DFT results

bcc Pb was studied in GGA-PBEsol, where its volume equals 29.9 Å³/atom. When Pb (Fm-3m) is measured, the volume is 30.32 Å³/atom (diffraction).
Cd₃Hg₃S₅Se (P3m1) was studied in MACE-MPA-0 (machine-learned potential), where its volume equals 27.3 Å³/atom.
Within GGA-PBE, Mn₂Fe₅ (R3̄m) (+3% strain applied along the [0001] axis) (remark: doubtful) is found to have a volume of 10.6 Å³/atom.
Within GGA-PBEsol, AlVO4 (P-421m) (at 16 GPa) is found to have a volume of 8.8 Å³/atom.
Within GGA-PBE, V5B2Si (I4/mcm) is found to have a volume of 11.2 Å³/atom. Experiment gives it a volume of 11.38 Å³/atom (diffraction).
Within PBE+D3(BJ), Sb₄Se₃SI₄ (Pm) is found to have a volume of 30.3 Å³/atom.
CoIn₃ (P4₂/mnm) (+0.75% (001) biaxial strain) was studied in PET-OMAD-S (machine-learned potential), where its volume equals 20.2 Å³/atom. Measurements on unstrained CoIn3 (P42/mnm) find a volume of 20.70 Å³/atom (diffraction).
Sc₂O₃ (R3̄c) was studied in GGA-PBE, where its volume equals 12.0 Å³/atom. Experimentally, Sc2O3 (Ia-3) has a volume of 11.80 Å³/atom (diffraction).